Measurements on Mo0.25W0.75S2 (alloy, P63/mmc) find a band gap of 2.27 eV (1 layer, 300 K, scanning tunnelling spectroscopy).
Q: What does HSE06 give for W3MoS8 (P-6m2)?
A: The computed lowest direct band-gap energy E_dir is 1.787 eV.

Task: estimate the PBEsol result for MgAl2TiO6 (P4/mmm) (remark: doubtful).
Answer: electron band mass 0.90 m_0

Task: estimate the r2SCAN+rVV10 result for HfZrTiS6 (P3m1) (remark: doubtful: it includes the strain energy of another functional's geometry).
Answer: E_f -1.43 eV per atom

Task: estimate the LDA result for Hf3TiN4 (Imm2).
Answer: density of states N(E) averaged over approximately E_F ± 0.2 eV 0.262 states/eV per atom

Q: What does r²SCAN give for a two-dimensional (2D) nanosheet of NbSe2 (ε_biax = +0.75% in plane)?
A: The lowest zone-center optical phonon frequency (negative if imaginary) is 127.4 cm-1.

Task: estimate the PBE+U result for KMnCrF6 (Imma).
Answer: magnetic moment 0.89 μB per atom

Q: What does AM05 give for Sr3ReH7 (P6_3/mmc) (+3% uniaxial strain parallel to [0001])?
A: The orientationally averaged effective hole mass (harmonic average) is 2.326 m_0.

Q: What does PBEsol give for InGa4As2Sb3 (R3m) (+3% biaxial strain in (0001), no Poisson relaxation)?
A: The avg. NN distance r_NN is 2.592 angstrom, the shortest In–neighbor distance in the first coordination shell is 2.680 angstrom and the maximum distance from In to its first-shell neighbors is 2.854 angstrom.

Task: estimate the mBJ result for α-BiB3O6 (C2) (+2.25% biaxial strain in the (100) plane, other dimensions held) (remark: doubtful).
Answer: orientationally averaged effective hole mass (harmonic average) 1.642 m_0

Task: estimate the PBEsol result for MgGeSSe (R3m).
Answer: atomic volume 19.9 Å^3/atom

Q: What does PBEsol give for WSMoO9 (P2/m) (remark: doubtful)?
A: The density of states N(E) averaged over approximately E_F ± 0.4 eV is 0.152 states/eV per atom.

Task: estimate the PBEsol result for TiMo3N4 (P-6m2) (-0.8% uniaxial strain parallel to [11-20]).
Answer: density of states N(E) averaged over approximately E_F ± 0.2 eV 0.437 states/eV per atom, strain energy per atom 1.050 meV per atom and σ_uniaxial (tensile > 0) -4.242 GPa

Q: What does MACE-MPA-0 (machine-learned potential) give for Na2CdSnO4 (P-6m2)?
A: The atomic volume is 15.4 Å^3/atom.

Q: What does LDA give for ScGe2SbTe5 (P3m1) (+3% biaxial strain in the (0001) plane)?
A: The atomic volume is 29.0 Å^3/atom.

Q: What does LDA give for zinc-blende FeO (remark: not the ground state)?
A: The magnetic moment is 1.91 μB per atom.

Q: What does PBE give for Ga5AlP6 (P3m1)?
A: The computed lowest direct band-gap energy E_dir is 1.352 eV.